Simulation summary

Compound	Symmetry	System	Method	Remark	Result	observed
Li4Ge9O20	I41/a	-	r2SCAN+U	-	net magnetic moment μ 0.0 μB per atom	-
Be4Ge3O10	Pmn21	temperature: 300	DFT-r2SCAN	-	phonon thermal conductivity along the c axis at 300 K from r2SCAN Boltzmann transport calculations 20.29 W/m-K	-
ScAlO3 perovskite	Pnma	-	DFT-r2SCAN	-	ΔE_f -3.6 eV/atom	-
BSF7	P213	-	a learned potential, harmonic, on a structure that the potential relaxed and DFT didn't	-	lowest Γ-point optical phonon frequency from a machine-learned potential (negative if imaginary) -14 1/cm; MLIP highest zone-center phonon frequency without the non-analytical correction 1174 1/cm; phonon ω_min over cell-doubling q (ML potential, < 0 if imaginary) -9 1/cm; highest phonon frequency from a machine-learned interatomic potential 1193 1/cm	-
zinc germanium dinitride (ZnGeN2)	Pmc21	-	DFT-HSE06	-	calculated E_gap 2.7 eV	ZnGeN2 (Pna21): band gap 3.2 eV (powder, diffuse reflectance at room temperature)
BaTl2Te2	R-3m	-	rev-vdW-DF2	-	mean atomic volume 39 Å^3/atom	-
Zr7Hf5N16	Amm2	(100)-oriented surface	DFT-r2SCAN	may be polar	surface energy per unit area 1.8 J/m2	-
Zn2CdS3	Cc	-	DFT-r2SCAN	-	K_0 72 GPa	-
Mg8AlO	P-3m1	-	DFT-r2SCAN	-	crystal density 2.07 g/cm3; formation energy with respect to competing phases 120 meV/atom; cohesive energy 2.49 eV/atom; DOS at E_F 0.32 per eV per atom	-
AlGaSb2	P-4m2	temperature: 300, bands: hse06, carriers: electrons, doping: 19	perturbation theory (r2SCAN)	-	electronic contribution to the dielectric constant as entered in AMSET 12.3	-
GaInP2	R3m	-	DFT-HSE06	-	calculated direct band gap 1.59 eV; calculated band gap with SOC 1.55 eV; crystal density 4.45 g/cm3; formation energy with respect to competing phases 39 meV/atom	Ga0.5In0.5P (alloy, F-43m): band gap 1.85 eV (direct); GaInP2 (phase not stated): band gap 1.83 eV (p-type)
Ga2As2H2ICl	P3m1	-	HSEsol	-	ΔE_f -0.4 eV/atom	-
CuLaC2	Amm2	-	DFT-PBEsol	-	crystal density 6.70 g/cm3; formation energy with respect to competing phases 167 meV/atom; DOS at E_F 0.25 per eV per atom	-
W4MoReO16F2	C2/m	-	DFT-r2SCAN	-	mean atomic volume 14 Å^3/atom	-
SrCa2Co3N3	P42/mmc	-	Boltzmann equation in r2SCAN	without scattering by spins	r2SCAN anisotropy ratio (max/min) of the lattice thermal conductivity κ_L at 300 K 5.3; lowest directional κ_L at 300 K (r2SCAN) 4.58 W/m-K; directionally averaged lattice thermal conductivity κ_L at 300 K from the r2SCAN phonon BTE 17.80 W/m-K	-
aluminium orthoborate (AlBO3)	P6322	-	GW (G₀W₀@r2SCAN)	-	calculated E_gap 6.9 eV	-